Calculated properties

According to DFT (r2SCAN), La2PtAu intermetallic [Amm2] has a ρ(300 K) of 27.7 μΩ-cm. At the DFT (PBEsol) level, CaCdLaAg [P4mm] shows a K0 of 44 GPa. According to r2SCAN+rVV10, Heusler Co2MnSn has an E_f of -0.19 eV atom⁻¹. Experiment gives it a formation enthalpy of -62.5 kJ/mol, or -0.162 eV per atom (give or take 0.029, at 298 K, by direct synthesis calorimetry). According to RS-DDH, Mg2SeI2 [P-3m1] (lattice fixed to that of Mg2SeBr2) has a calculated min. direct gap of 4.425 eV. According to DFT (PBEsol), Fr2RbH3 (francium rubidium hydride) [I4/mmm] ((100) in-plane biaxial strain of -1%) has a minimum optical phonon frequency ω_min at the Γ point (imaginary modes negative) of 23.91 cm^-1, a ⟨ε∞⟩ of 3.601 and a long-wavelength refractive index n∞ averaged over polarisation directions of 1.898. According to DFT (LDA), B1 MgSe (-0.75% uniaxial deformation along [111]) has an atomic volume of 19.5 Å³ per atom. According to hybrid DFT (HSE06), WRuSi2 (tungsten ruthenium silicide) [P-6m2] (remark: doubtful: it includes the strain energy of another functional's geometry) has an E_f of -0.32 eV atom⁻¹. According to DFT (r2SCAN), ScN (scandium nitride) [P4_2/mnm] has a highest zone-center phonon frequency of the computed cell of 668.9 cm^-1. At the MS1 level, Mg2Nb2Se7 [C2/m] shows an effective mass of electrons of 0.31 m_0. At the GW (G₀W₀@r2SCAN) level, GaAl3N4 [P-4m2] (-1% biaxial strain in the (100) plane) shows a calculated min. direct gap of 4.807 eV. In experiments on Al0.75Ga0.25N (alloy, wurtzite, P63mc), the band gap is 5.25 eV (film, 300 K, deep-UV photoluminescence). At the DFT (r2SCAN) level, Al5NPAs3 [Cm] shows an E_f of -0.69 eV atom⁻¹. At the rVV10 level, CrGa2Se4 (chromium gallium selenide) [P-3m1] (lattice fixed to that of CrGa2S4) shows a minimum optical phonon frequency ω_min at the Γ point (imaginary modes negative) of 18.39 cm^-1. At the DFT (PBEsol) level, Rh4NiAu [P4/mmm] (remark: without LO-TO splitting) shows an ω_max(Γ) of 246 cm^-1. According to DFT (r2SCAN), L12 TiPd3 [Pm-3m] ((111) in-plane biaxial strain of +0.75%) has a minimum optical phonon frequency ω_min at the Γ point (imaginary modes negative) of 131.3 cm^-1. According to DFT (r2SCAN), ordered LaRuSi0.75Ge0.25 [I4mm] (under 0.5 GPa pressure) (remark: without LO-TO splitting) has an ω_max(Γ) of 354 cm^-1. According to DFT (r2SCAN), YInSe2S [Cc] has an effective mass of electrons of 0.35 m_0. According to BEEF-vdW, K2TeI4 [I4/mmm] has a minimum optical phonon frequency ω_min at the Γ point (imaginary modes negative) of 21.89 cm^-1. According to hybrid DFT (HSE06), Pt3Se2S6 [P1] has an E_f of -0.15 eV atom⁻¹. At the AFQMC level, GaAlTeS [P3m1] shows a cohesive energy Ec of 3.652 eV atom⁻¹. At the BEEF-vdW level, CS14 [R-3m] (under 1.5 GPa pressure) shows an atomic volume of 25.9 Å³ per atom. In experiments on CS14 (R-3m) at ambient pressure, the volume is 25.30 Å³/atom (diffraction). At the DFT (r2SCAN) level, β-cristobalite SiO2 [I-42d] (under +3.6% shear between [110] and [001]) shows a minimum optical phonon frequency ω_min at the Γ point (imaginary modes negative) of 129.2 cm^-1, a Tr(κL)/3 at room temperature of 11.00 W m-1 K-1, an in-plane (⊥ c) lattice thermal conductivity at room temperature of 11.28 W m-1 K-1 and a lattice thermal conductivity (κxx + κyy + κzz)/3 at room temperature with one isotope per element of 11.02 W m-1 K-1. In experiments on unstrained SiO2 (P3221), the thermal conductivity is 7.2 W/(m K) (in the basal plane, 295 K, lock-in micro-thermography). In experiments on unstrained SiO2 (amorphous, vitreous silica), the thermal conductivity is 1.4 W/(m K) (298 K). According to mBEEF, Cd4LaY intermetallic [F-43m] has a density of states within about 0.2 eV of the Fermi energy of 0.666 states/eV per atom. At the PET-OMat-S (machine-learned potential) level, CaPt2GaSi (calcium platinum gallium silicide) [I4mm] (remark: without LO-TO splitting) shows an ω_max(Γ) of 361 cm^-1. At the DFT (r2SCAN) level, Ba2LaTaO6 [R-3] (+2.4% uniaxial strain along [1-100], other dimensions held) (remark: doubtful: a reported test of magnetic order or of stability may not show what is said of it) shows an elastic strain energy of 5.488 meV per atom.